Computed values

Calculations on perovskite BaZrS₃ with HSE06+D3 yield a volume of 24.0 Å³ per atom.

Experimentally, Mn2Mo3O8 (P63mc) has a volume of 11.48 Å³/atom (293 K, diffraction). With BEEF-vdW, we obtain for iseite (Mn₂Mo₃O₈) a volume of 11.8 Å³ per atom.

Calculations on L12 PdAu₃ (space group No. 221) with r2SCAN yield a volume of 16.8 Å³ per atom.

Measurements on CaTiO3 (Pnma) find a volume of 11.18 Å³/atom (diffraction). Calculations on cubic CaTiO3 (space group Pm-3m) with rVV10 yield a volume of 11.8 Å³ per atom.